[r²SCAN] hafnium zirconium molybdenum oxide (HfZrMo₂O₁₀) in P1̄, No. 2: average volume per atom = 16 A^3/atom
[GGA-PBEsol] Ni-Pt-Cu compound Ni₃PtCu in R3m, No. 160, at 2.5 GPa: average volume per atom = 12 A^3/atom
[GGA-PBEsol] BaLuCuFeO₅ in P4mm, No. 99, +0.75% uniaxial strain along [110] (remark: not the ground state): average volume per atom = 12 A^3/atom [observed: unstrained BaLuCuFeO5 (P4mm): volume 12.58 Å³/atom (diffraction)]
[GGA-PBEsol] indium β-alumina (InAl₁₁O₁₇): average volume per atom = 11 A^3/atom
[optPBE-vdW] yttrium iron carbide (YFe₂C₂) in I4/mmm, No. 139: average volume per atom = 11 A^3/atom
[r²SCAN] Cr2MoVN4 in P-6m2, -1.5% biaxial strain in the (0001) plane: average volume per atom = 8 A^3/atom
[GGA-PBEsol] hanawaltite (Hg₇O₃Cl₂), -2% biaxial strain in the (001) plane: average volume per atom = 22 A^3/atom [observed: unstrained Hg7O3Cl2 (Pbcm): volume 22.02 Å³/atom (diffraction)]
[GGA-PBEsol] silver aluminum selenide (AgAlSe₂) in P4̄m2, No. 115, -3% biaxial strain in the (001) plane: average volume per atom = 24 A^3/atom [observed: unstrained AgAlSe2 (I-42d): volume 23.83 Å³/atom (diffraction)]
[r²SCAN] D0a TaNi₃, -1% uniaxial strain along [100]: average volume per atom = 12 A^3/atom [observed: unstrained TaNi3 (Pmmn): volume 12.34 Å³/atom (diffraction)]
[PET-OMAD-S (machine-learned potential)] Bi₂InS₄Cl in C2/m, No. 12: average volume per atom = 23 A^3/atom
[GFN1-xTB (tight binding)] Ga₄SbN₃ in P6₃mc, No. 186: average volume per atom = 16 A^3/atom
[GGA-PBEsol] bct In: average volume per atom = 25 A^3/atom [observed: volume 26.02 Å³/atom (diffraction)]
[r²SCAN] B20 CoSi: average volume per atom = 11 A^3/atom
[GGA-PBEsol] TaRuCoGa in F-43m, -2% biaxial strain in the (111) plane: average volume per atom = 13 A^3/atom
[TM] Al-Ti-W compound AlTi₄W₅ in P4/mmm, No. 123: average volume per atom = 16 A^3/atom
[LDA] CrIrTe in Cmcm, at 6 GPa: average volume per atom = 18 A^3/atom
[PET-OMat-S (machine-learned potential)] Mg₂Hg₃SeTe₄ in Immm, No. 71: average volume per atom = 27 A^3/atom
[SevenNet-l3i5 (machine-learned potential)] Sc2GeSe in C2/c: average volume per atom = 21 A^3/atom
[GGA-PBEsol] zinc manganese germanide (ZnMnGe) in P4/nmm, No. 129 (remark: not the ground state): average volume per atom = 14 A^3/atom
[MACE-MPA-0 (machine-learned potential)] Cu2VGaO4 in P-6m2: average volume per atom = 12 A^3/atom
[r²SCAN] strontium platinum lithium antimonide (Sr₂Pt₃LiSb₄) in P4̄m2, No. 115: average volume per atom = 24 A^3/atom
[GGA-PBEsol] calcium nickel silver antimonide (Ca₂Ni₄AgSb₃) in P4̄m2, No. 115: average volume per atom = 19 A^3/atom
[optB88-vdW] LaPtPb2Si in I4mm: average volume per atom = 26 A^3/atom
[GGA-PBEsol] cobalt ruthenium phosphide (CoRuP₂) in P2₁/m, No. 11, +0.5% uniaxial strain along [010]: average volume per atom = 12 A^3/atom